Calculations on galena (PbS) [Fm-3m] with PET-OMAD-S (machine-learned potential) (remark: without LO-TO splitting) yield a highest-frequency Γ mode without LO–TO splitting of 71 1/cm. When it is measured, the highest zone-centre phonon is 65.04 cm⁻¹ (300 K, zone-centre TO phonon).

Calculations on CuAl2-type CuIn$_{2}$ with MACE-MPA-0 (machine-learned potential) (remark: without LO-TO splitting) yield a highest-frequency Γ mode without LO–TO splitting of 152 1/cm.

Calculations on indium aluminum nitride (InAlN$_{2}$) [R-3m] with PET-OMAD-S (machine-learned potential) (remark: without LO-TO splitting) yield a highest-frequency Γ mode without LO–TO splitting of 618 1/cm.

With DFT-PBEsol, we obtain for barium magnesium phosphide (BaMg$_{2}$P$_{2}$) [P-3m1] (remark: without LO-TO splitting) a highest-frequency Γ mode without LO–TO splitting of 302 1/cm.

Calculations on L11 PtCu [R-3m] (+3% uniaxial strain along [0001]) with DFT-PBEsol (remark: without LO-TO splitting) yield a highest-frequency Γ mode without LO–TO splitting of 221 1/cm.

With DFT-PBEsol, we obtain for the Ru-Rh-Ag compound Ru$_{2}$RhAg [P3m1] (remark: without LO-TO splitting) a highest-frequency Γ mode without LO–TO splitting of 262 1/cm.

With DFT-PBEsol, we obtain for cubic caesium cadmium chloride (at 0.5 GPa) (remark: without LO-TO splitting) a highest-frequency Γ mode without LO–TO splitting of 244 1/cm.

With DFT-PBEsol, we obtain for TaNbC2 [P4/mmm] (remark: without LO-TO splitting) a highest-frequency Γ mode without LO–TO splitting of 612 1/cm.

Calculations on B2 ZrRu [Pm-3m] (+1.5% biaxial strain in the (001) plane) with DFT-r2SCAN (remark: without LO-TO splitting) yield a highest-frequency Γ mode without LO–TO splitting of 179 1/cm.

Calculations on Heusler HfPd2Al [Fm-3m] with DFT-PBEsol (remark: without LO-TO splitting) yield a highest-frequency Γ mode without LO–TO splitting of 242 1/cm.

Calculations on the Rh-Ni compound Rh$_{3}$Ni [P-6m2] with DFT-PBEsol (remark: without LO-TO splitting) yield a highest-frequency Γ mode without LO–TO splitting of 272 1/cm.

Calculations on antifluorite dimagnesium stannide (+3% biaxial strain in the (001) plane, other dimensions held) with optB88-vdW (remark: without LO-TO splitting) yield a highest-frequency Γ mode without LO–TO splitting of 215 1/cm. As measured, unstrained Mg2Sn (antifluorite, Fm-3m) has a highest zone-centre phonon of 221 cm⁻¹ (ceramic, 300 K, Raman spectroscopy).

Calculations on lithium silver silicide (LiAg$_{2}$Si) [Fm-3m] with DFT-PBEsol (remark: without LO-TO splitting) yield a highest-frequency Γ mode without LO–TO splitting of 357 1/cm.

Calculations on the Cu-Ir compound CuIr [P-3m1] with DFT-PBE (remark: without LO-TO splitting) yield a highest-frequency Γ mode without LO–TO splitting of 232 1/cm.

With DFT-PBEsol, we obtain for InBNP [P3m1] (remark: without LO-TO splitting) a highest-frequency Γ mode without LO–TO splitting of 925 1/cm.

Calculations on Ru2RhNi [P3m1] with MACE-MPA-0 (machine-learned potential) (remark: without LO-TO splitting) yield a highest-frequency Γ mode without LO–TO splitting of 239 1/cm.

Calculations on A15 W$_{3}$Si with DFT-PBEsol (remark: without LO-TO splitting) yield a highest-frequency Γ mode without LO–TO splitting of 327 1/cm.

Calculations on B3 zinc(II) oxide (-0.75% biaxial strain in the (001) plane) with DFT-PBEsol (remark: without LO-TO splitting) yield a highest-frequency Γ mode without LO–TO splitting of 394 1/cm. Measurements on ZnO (P63mc) find a highest zone-centre phonon of 552 cm⁻¹ (the silent B1 mode, at 10 K, by inelastic neutron scattering, on a single crystal).

Calculations on TiAl3-type TlPd3 [I4/mmm] with PET-OMAD-S (machine-learned potential) (remark: without LO-TO splitting) yield a highest-frequency Γ mode without LO–TO splitting of 189 1/cm.

Calculations on the W-Nb compound W$_{2}$Nb [P-3m1] with DFT-PBEsol (remark: without LO-TO splitting) yield a highest-frequency Γ mode without LO–TO splitting of 240 1/cm.

With PET-OMat-S (machine-learned potential), we obtain for WCu2Pt [P4/mmm] (remark: without LO-TO splitting) a highest-frequency Γ mode without LO–TO splitting of 190 1/cm.

Calculations on Cd$_{2}$SeTe [P-4m2] with DFT-PBEsol (remark: without LO-TO splitting) yield a highest-frequency Γ mode without LO–TO splitting of 169 1/cm.

With PET-OMAD-S (machine-learned potential), we obtain for β-lead difluoride (at 15 GPa) (remark: without LO-TO splitting) a highest-frequency Γ mode without LO–TO splitting of 316 1/cm. As measured, PbF2 (Fm-3m) at ambient pressure has a highest zone-centre phonon of 257 cm⁻¹ (300 K, Raman scattering).

Calculations on the Y-Ag-Al compound YAg$_{2}$Al [Fm-3m] with PET-OMAD-S (machine-learned potential) (remark: without LO-TO splitting) yield a highest-frequency Γ mode without LO–TO splitting of 198 1/cm.